{"compound": "silver diphosphide", "space_group": "P21/c", "system": "(100) in-plane biaxial strain of +1%", "method": "r2SCAN", "remark": "without LO-TO splitting", "top optical phonon [cm-1]": 468}
{"compound": "AlNZr6", "space_group": "R-3", "method": "mBEEF", "volume [Å³/atom]": 20}
{"compound": "PtNiCuAl3", "space_group": "P3m1", "system": "-1.2% uniaxial strain along [1-100]", "method": "r2SCAN+rVV10", "volume [Å³/atom]": 13}
{"compound": "CoNi3", "space_group": "R-3m", "system": "(0001) in-plane biaxial strain of +2.4%", "method": "PBEsol+DMFT", "calculated band gap [eV]": 0.0}
{"compound": "AlNbRh2", "space_group": "P4/mmm", "method": "PET-MAD-S 1.6 (machine-learned potential)", "elastic constant C44 [GPa]": 85.14, "Poisson's ratio (Hill average)": 0.320, "longitudinal speed of sound in a polycrystal [km/s]": 5.713, "transverse speed of sound in a polycrystal [km/s]": 2.939, "elastic Debye temperature [K]": 401.1}
{"compound": "AgBa2Br6Na", "space_group": "R3", "system": "under an applied pressure of 0.5 GPa", "method": "r2SCAN", "lattice constant a [Å]": 7.774, "lattice constant c [Å]": 19.36, "density [g/cm³]": 4.351, "mean distance to the nearest neighbour [Å]": 2.915, "shortest distance from Ag to its first shell of neighbours [Å]": 2.829, "longest distance from Ag to its first shell of neighbours [Å]": 2.921}
{"compound": "CdHg2MgSe4", "space_group": "P3m1", "method": "PET-OMAD-S+D3(BJ) (machine-learned potential)", "energy of formation [eV/atom]": -0.5}
{"compound": "MoCu2", "space_group": "P4/mmm", "method": "EAM (force field)", "remark": "doubtful: it relaxed to a cell whose proportions differ from the given one's by over 8%", "volume [Å³/atom]": 18}
{"compound": "K2O4RbRe", "space_group": "I-4", "method": "HSE06", "calculated band gap [eV]": 3.5}
{"compound": "MoP2", "space_group": "Cmc21", "system": "-0.5% uniaxial strain along [100]", "method": "PBEsol", "lowest optical phonon at the zone centre (negative if imaginary) [cm⁻¹]": 217.0}
{"compound": "YHg2", "space_group": "P6/mmm", "method": "r2SCAN-L", "density of states within about 0.2 eV of the Fermi level [states/eV per atom]": 0.626, "mean Fermi velocity [10⁵ m/s]": 5.920}
{"compound": "Ge3S2Se2Sn", "space_group": "R3m", "system": "under an applied pressure of 1.5 GPa", "method": "HSE12s", "volume [Å³/atom]": 22}
{"compound": "Y2Sc2Se3S", "space_group": "Pm", "method": "r2SCAN", "lowest optical phonon at the zone centre (negative if imaginary) [cm⁻¹]": 99.82}
{"compound": "strontium thioaluminate", "space_group": "I422", "system": "at the lattice parameters of BaAl2S4", "method": "SG4", "lowest optical phonon at the zone centre (negative if imaginary) [cm⁻¹]": 55.57}
{"compound": "CoSc4", "space_group": "I4/m", "method": "r2SCAN", "energy of formation [eV/atom]": -0.1}
{"compound": "MoTi5", "space_group": "P-1", "method": "OFR2", "density of states within about 0.2 eV of the Fermi level [states/eV per atom]": 1.192}
{"compound": "WAlO4", "space_group": "Cmmm", "system": "+2.4% biaxial strain in the (010) plane", "experiment": "unstrained WAlO4 (C2/m): density 7.69 g/cm³ (single crystal)", "method": "r2SCAN", "lattice constant a [Å]": 6.485, "lattice constant b [Å]": 6.548, "lattice constant c [Å]": 2.895, "density [g/cm³]": 7.425, "mean distance to the nearest neighbour [Å]": 1.903, "shortest distance from Al to its first shell of neighbours [Å]": 1.875}
{"compound": "TeSe2", "space_group": "C2", "system": "-2.25% biaxial strain in the (010) plane", "method": "r2SCAN+D3(BJ)", "volume [Å³/atom]": 28}
{"compound": "HfNb2", "space_group": "P-6m2", "method": "HSE06", "lowest optical phonon at the zone centre (negative if imaginary) [cm⁻¹]": -78.33}
{"compound": "O8Sc4Si", "space_group": "C2/m", "method": "PBEsol", "lowest optical phonon at the zone centre (negative if imaginary) [cm⁻¹]": -140.7, "mean electronic relative permittivity": 4.409, "long-wavelength refractive index (mean over directions)": 2.100}
{"compound": "P2Sb2TaTi3", "space_group": "P3m1", "method": "PET-OMat-S (machine-learned potential)", "elastic constant C44 [GPa]": 103.8, "Poisson's ratio (Hill average)": 0.264, "longitudinal speed of sound in a polycrystal [km/s]": 5.404, "transverse speed of sound in a polycrystal [km/s]": 3.062, "elastic Debye temperature [K]": 384.5}
{"compound": "GaSiSrZn2", "space_group": "I4mm", "system": "+0.8% [100] uniaxial strain", "method": "MS0", "volume [Å³/atom]": 19}
{"compound": "ordered GaTe0.5S0.5", "space_group": "P63mc", "method": "vdW-DF3-opt1", "remark": "without LO-TO splitting", "top optical phonon [cm-1]": 303}
{"compound": "Ag3LaSi", "space_group": "I4mm", "method": "PET-OMat-S (machine-learned potential)", "remark": "without LO-TO splitting", "top optical phonon [cm-1]": 289}
{"compound": "L10 IrTa", "system": "+0.5% [100] uniaxial strain", "method": "PBEsol+SOC", "density of states within about 0.2 eV of the Fermi level [states/eV per atom]": 0.761, "mean Fermi velocity [10⁵ m/s]": 6.062}
{"compound": "C4Nb2TaV", "space_group": "P3m1", "method": "WC", "remark": "doubtful: it includes the strain energy of another functional's geometry", "energy of formation [eV/atom]": -0.1}
{"compound": "Ba2SrAg", "space_group": "P4/mmm", "method": "HSE06", "remark": "doubtful: it includes the strain energy of another functional's geometry", "energy of formation [eV/atom]": -0.1}
{"compound": "BrO6PdRb", "space_group": "P312", "system": "at the lattice parameters of CsPdO6Br", "method": "LDA", "remark": "without LO-TO splitting", "top optical phonon [cm-1]": 663}
{"compound": "Cu3KS2", "space_group": "P-3m1", "experiment": "Cu3KS2 (C2/m): band gap 1.46 eV (powder, UV-vis absorption)", "method": "DSH", "calculated band gap [eV]": 3.4}
{"compound": "CsI", "space_group": "Fm-3m", "experiment": "CsI (phase not stated): band gap 6.2 eV (Tl-activated, approximate)", "method": "PBE0", "calculated band gap [eV]": 5.6}
{"compound": "HgPb2SSe2", "space_group": "P3m1", "system": "at the lattice parameters of Cd2HgSSe2", "method": "r2SCAN", "remark": "doubtful: a control may not isolate what it is meant to, or may not be quite as described", "calculated smallest direct gap [eV]": 0.455}
{"compound": "Ag2CuF6Ga", "space_group": "C2/m", "method": "r2SCAN+SOC", "remark": "doubtful", "hole mass (harmonic mean over directions) [m_e]": 3.771}